Computed values

SrLa4N5 [Immm]; HSE06; largest sphere-integrated N moment magnitude 0.54 μ_B
CuFeI2Br2 [P1]; HSE06; largest sphere-integrated Fe moment magnitude 3.86 μ_B; largest sphere-integrated I moment magnitude 0.12 μ_B; largest sphere-integrated Br moment magnitude 0.11 μ_B
AgCoF4 [Cmmm]; HSE06; largest sphere-integrated Co moment magnitude 3.12 μ_B; largest sphere-integrated F moment magnitude 0.16 μ_B
W3O8 [Pbam]; HSE06; largest sphere-integrated W moment magnitude 0.46 μ_B
MnFe5(PO4)6 [P1]; HSE06; largest sphere-integrated Fe moment magnitude 4.14 μ_B; largest sphere-integrated Mn moment magnitude 3.27 μ_B
messelite Ca2Fe(PO4)2·2H2O; HSE06; largest sphere-integrated Fe moment magnitude 3.53 μ_B
Cu8O7 [I-4m2]; HSE06; largest sphere-integrated Cu moment magnitude 0.71 μ_B; largest sphere-integrated O moment magnitude 0.45 μ_B
Ce2TeF4 [R-3m]; HSE06; largest sphere-integrated Ce moment magnitude 0.95 μ_B
C26H24CuN6O6 [P-1]; HSE06; largest sphere-integrated Cu moment magnitude 0.72 μ_B
Fr2Cu3NiF10 [P-1]; HSE06; largest sphere-integrated Ni moment magnitude 1.75 μ_B; largest sphere-integrated Cu moment magnitude 0.82 μ_B
Y6RuTe5 [C2/m]; HSE06; largest sphere-integrated Ru moment magnitude 0.21 μ_B
(O2)SnF5 [C2]; HSE06; largest sphere-integrated O moment magnitude 0.30 μ_B
YUCl6 [R-3]; HSE06; largest sphere-integrated U moment magnitude 2.73 μ_B
FePdSbO6 [P-31c]; HSE06; largest sphere-integrated Fe moment magnitude 4.11 μ_B
Ba5Nb5O14 [P2/m]; HSE06; largest sphere-integrated Nb moment magnitude 0.15 μ_B
FeVO4 [I-4]; HSE06; largest sphere-integrated Fe moment magnitude 3.83 μ_B; vs experiment: FeVO4 (P-1): ordered moment = 4.51 μB (for Fe, the largest of three sites, along the ellipse's major axis, at 2 K, by neutron diffraction)